TiScY2O6 (space group #148) | PBEsol | formation energy -3.43 eV/atom
L10 CuAu | EAM (force field) (remark: doubtful: it relaxed to a cell whose proportions differ from the given one's by over 8%) | volume 14.1 Å³/atom; vs lab value: volume 14.39 Å³/atom (diffraction)